Simulation summary

[GGA-PBEsol] CoPdO3 (R-3), neutral O interstitial, 40-atom cell: mean density of states in a window of roughly ±0.4 eV centred on EF = 0.636 states/eV per atom
[r2SCAN+SOC] InAl8 (I4/mmm), (001) surface, 6.0 Å film: work function φ = 4.53 eV
[r²SCAN] (0001)-oriented RhPd3As8 surface (No. 148), t_film = 6.9 Å: mean nearest-neighbor separation = 2.492 Å
[HISS] InB2P2As (P3m1), (11-20) surface, 7.0 Å film: calculated Eg^dir = 1.669 eV
[HISS] (010)-oriented CaMg2S3 surface (No. 71), t_film = 13.5 Å: E_vac − E_CBM = 1.46 eV
[HSE] PdGaF6 (No. 2), neutral missing fluorine atom (VF) (site 3 of 3), 32-atom supercell, referenced to the pure elements (remark: doubtful: it includes the strain energy of another functional's geometry): E_form = 1.34 eV
[SOGGA] In7GaAs5Sb3 (No. 6), neutral missing indium atom (VIn) (site 7 of 7), 32-atom supercell, referenced to the pure elements (remark: doubtful: it includes the strain energy of another functional's geometry): E_form = 2.46 eV
[HSE] Ti2MoBi (P4/mmm): mean density of states in a window of roughly ±0.4 eV centred on EF = 0.497 states/eV per atom
[GGA-PBEsol] (110)-oriented Nb3W2Mo surface (No. 99), t_film = 9.0 Å: calculated bandgap energy = 0.00 eV
[HSE] Zn4STe3 (No. 1), neutral missing sulfur atom (VS), 32-atom host supercell: calculated maximum bandgap in the neighbourhood of the Fermi energy = 2.202 eV, calculated energy gap between occupied and unoccupied states = 2.202 eV
[MACE-MPA-0+D3(BJ) (machine-learned potential)] Ga6As5Sb (No. 156), neutral interstitial oxygen atom (O_{i}), 36-atom supercell, referenced to the pure elements: E_form = -1.41 eV
[r²SCAN] Nb5Ge (No. 65): lattice parameter along the a axis = 4.432 Å, lattice parameter b = 13.61 Å, unit-cell parameter c = 3.475 Å
[B3LYP] chalcopyrite MgSiAs2 (I-42d): calculated maximum bandgap in the neighbourhood of the Fermi energy = 2.585 eV, calculated energy gap between occupied and unoccupied states = 2.585 eV; vs measured: band gap 1.83 eV
[r2SCAN+SOC] Ba4O3 (No. 166), strontium substituting for barium (SrBa) (3-fold site), 1 out of 16: mean density of states in a window of roughly ±0.4 eV centred on EF = 0.376 states/eV per atom
[HSE] (110)-oriented ZrTi4Co surface (No. 123), t_film = 6.3 Å: calculated bandgap energy = 0.00 eV
[PET-OMat-S (machine-learned potential)] ZrNb3Al2C2 (No. 156), nitrogen substituting for carbon (NC) (next to 3 Nb and 3 Zr), 1 out of 8: substitution energy = -1.41 eV
[r²SCAN] TaCo6Al5 (No. 65): total magnetic moment per atom = 0.23 Bohr magnetons per atom
[GGA-PBEsol] CsRbMnI6 (No. 216): Hill-averaged shear modulus GH = 3.28 GPa, Young's modulus (Voigt–Reuss–Hill average) = 9.05 GPa, max. Γ phonon freq. (computed cell) = 209.3 1/cm, highest spin magnetic moment among all atomic sites = 3.233 μB, Rb2MnI6–Cs2MnI6 mixing energy (Fm-3m endmembers as reference) = 0.486 meV per atom, Poisson's ratio νH in the Hill approximation = 0.382
[optPBE-vdW] Pd8Zn2Sb (C2/m) (remark: doubtful: it includes the strain energy of another functional's geometry): formation energy from the elements = -0.35 eV atom⁻¹
[SevenNet-l3i5 (machine-learned potential)] Ba3LaO4 (I4/mmm): K0 = 61 GPa
[r2SCAN+SOC] Ge3Si11C2 (No. 1), nitrogen substituting for carbon (NC) (next to 4 Si), 1 out of 4: mean density of states in a window of roughly ±0.4 eV centred on EF = 0.133 states/eV per atom
[HSEsol] (001)-oriented Ti2NbGe6 surface (No. 21), t_film = 6.7 Å: calculated bandgap energy = 0.00 eV
[r²SCAN] Y2Sc3InN6 (No. 6), neutral indium-on-scandium antisite (InSc) (site 2 of 3), 24-atom supercell, referenced to the pure elements: E_form = 4.44 eV
[HSE] Ni3Fe (No. 194), ruthenium substituting for iron (RuFe), 1 out of 6: mean density of states in a window of roughly ±0.4 eV centred on EF = 0.243 states/eV per atom, spin polarization ratio near the Fermi energy = -19.02 %, cell spin magnetic moment = 32.26 μB, highest spin magnetic moment among all atomic sites = 3.483 μB
[GGA-PBEsol] InAl3N4 (R3m), Cd substituting for Al (site 1 of 3), 1 in 12 (remark: doubtful: the moment doesn't fit the electron count, so bands are partly filled on this k-mesh): calculated maximum bandgap in the neighbourhood of the Fermi energy = 1.176 eV, calculated energy gap between occupied and unoccupied states = 0.000 eV
[vdW-DF-cx] CsRhSe2 (No. 164), neutral native rhodium interstitial (Rh_{i}), 36-atom host supercell: calculated energy gap between occupied and unoccupied states = 0.063 eV
[HISS] Ti6VMoC4 (R3m), neutral C vacancy (next to 1 Mo, 4 Ti and 1 V), 24-atom cell: mean density of states in a window of roughly ±0.4 eV centred on EF = 0.493 states/eV per atom
[WC] stannite Cu2HgSnTe4, bismuth substituting for mercury (BiHg), 1 out of 4 (remark: doubtful: it includes the strain energy of another functional's geometry): substitution energy = 1.07 eV
[r2SCAN+rVV10] CrGaSe3 (Cc), Ti substituting for Cr, 1 in 6: lattice parameter along the a axis = 3.764 Å, lattice parameter b = 19.38 Å, unit-cell parameter c = 6.183 Å, avg. dopant–NN distance (6 neighbors) = 2.621 Å, ΔV_atom/V_atom = 0.876 %
[r²SCAN] Sc3NiAl3Si2, (10-10) film, about 11 Å thick (on the ordered crystal's own axes): mean density of states in a window of roughly ±0.2 eV centred on EF = 0.304 states/eV per atom
[HSE] (100)-oriented ZrRuPdGa surface (No. 119), t_film = 4.2 Å: calculated bandgap energy = 0.00 eV
[HSE] CsKZnSn (P21/m), neutral Sn interstitial, 32-atom cell, from the pure elements: E_form = 1.22 eV